Formula; Symmetry; lab value; Functional; Result
NaYbP2S6; P-1; -; BLYP; "cell parameter a 7.192 Å; b lattice parameter 7.400 Å; length of lattice vector c 9.781 Å; unit-cell parameter α 85.48 degrees; β angle 86.15 degrees; γ 87.39 degrees"
rock-salt SrTe; -; -; revPBE; "single-crystal elastic constant C33 67.0 GPa; single-crystal elastic constant C44 14.7 GPa; single-crystal elastic constant C66 14.7 GPa"
zinc-blende BP; -; formation enthalpy = -115.5 kJ/mol (298 K, fluorine combustion calorimetry); optB88-vdW; ΔEf -0.46 eV per atom
tetragonal CeRu2Si2; I4/mmm; -; AM05; ΔEf -0.88 eV per atom